PET-OMat-S (machine-learned potential) predicts that Al1 Bi1 S2 (P2/c, no. 13) has a compression modulus of 69 GPa.

MACE-MPA-0 (machine-learned potential) predicts that In1 Pd1 Sr1 Zn2 (Imm2, no. 44) has a compression modulus of 44 GPa.

When Al1 N1 (P63mc) is measured, the bulk modulus is 200 GPa. GGA-PBEsol gives Al1 N1 (R3m, no. 160) a compression modulus of 202 GPa.

SevenNet-l3i5 (machine-learned potential) predicts that Ru3 Ta4 W1 (I4/mmm, no. 139) has a compression modulus of 234 GPa.

PET-MAD-S 1.6 (machine-learned potential) predicts that Ca1 Cs2 Mg1 Sb2 (P-4m2, no. 115) has a compression modulus of 19 GPa.

SevenNet-l3i5 (machine-learned potential) gives TaNbSi (Fmmm) a compression modulus of 202 GPa.

PET-OMAD-S (machine-learned potential) predicts that Ba1 Cu1 P1 (P-6m2, no. 187) has a compression modulus of 59 GPa.

GGA-PBEsol predicts that Hf3 Ir1 Ru2 (P4/mmm, no. 123) has a compression modulus of 215 GPa.

HSE predicts that Nb1 Pt2 Rh2 V1 Zn2 (C222, no. 21) has a compression modulus of 215 GPa.

SevenNet-l3i5 (machine-learned potential) gives LuGeBi (Cmcm) a compression modulus of 65 GPa.

GGA-PBEsol predicts that In1 V2 (I4/mmm, no. 139) has a compression modulus of 147 GPa.

MACE-MPA-0 (machine-learned potential) predicts that Cu3 Sc2 Ti1 (Cmmm, no. 65) has a compression modulus of 91 GPa.

Measurements on NiTe2 (P-3m1) find a bulk modulus of 53.3 GPa (synchrotron powder XRD at room temperature). GGA-PBEsol predicts that 1T-NiTe2 (P-3m1) has a compression modulus of 65 GPa.

PET-OMat-S (machine-learned potential) gives Hg8 Se1 Te7 (P3m1, no. 156) a compression modulus of 32 GPa.

PET-MAD-S 1.6 (machine-learned potential) gives CdHg2Zn2S5 (R3m) a compression modulus of 62 GPa.

GGA-PBEsol predicts that Al4 Au1 Cu1 (I422, no. 97) has a compression modulus of 112 GPa.

HSE gives Cd1 La2 O2 (I4/mmm, no. 139) a compression modulus of 55 GPa.

PET-OMat-S (machine-learned potential) gives S3 Sc1 Y1 (R3c, no. 161) a compression modulus of 73 GPa.

PET-OMat-S (machine-learned potential) predicts that Cd3 Mg2 Sc2 Zn1 (P-4m2, no. 115) has a compression modulus of 57 GPa.

GGA-PBEsol predicts that SrPbO3 (R-3) has a compression modulus of 102 GPa.

MACE-MPA-0 (machine-learned potential) gives In1 Ni1 Ti1 (P-62m, no. 189) a compression modulus of 129 GPa.

GGA-PBEsol predicts that Be7 Mg1 S5 Se3 (P3m1, no. 156) has a compression modulus of 83 GPa.

GGA-PBEsol gives SrCaAuAg (Amm2) a compression modulus of 41 GPa.

SevenNet-l3i5 (machine-learned potential) gives Mo1 Na2 O2 S2 (C2/c, no. 15) a compression modulus of 20 GPa.

HSE predicts that MgHfIrGa (F-43m) has a compression modulus of 161 GPa.

GGA-PBEsol predicts that F6 Rh1 Y1 (R-3, no. 148) has a compression modulus of 10 GPa.

GGA-PBEsol predicts that Ca1 Mg1 O8 S2 (P-3m1, no. 164) has a compression modulus of 80 GPa.

GGA-PBEsol gives Y4OS3 (Cmmm) a compression modulus of 110 GPa.

PET-MAD-S 1.6 (machine-learned potential) predicts that Al5 As4 Bi3 In2 (R3m, no. 160) has a compression modulus of 53 GPa.

Experiment gives Al1 Sb1 (F-43m) a bulk modulus of 57.3 GPa (4-coordinated). AFQMC gives Al1 Sb1 a compression modulus of 63 GPa.

GGA-PBEsol gives Cu1 Ir2 Ta1 (P4/mmm, no. 123) a compression modulus of 292 GPa.

GGA-PBEsol predicts that Li1 N1 Zn1 (F-43m, no. 216) has a compression modulus of 128 GPa.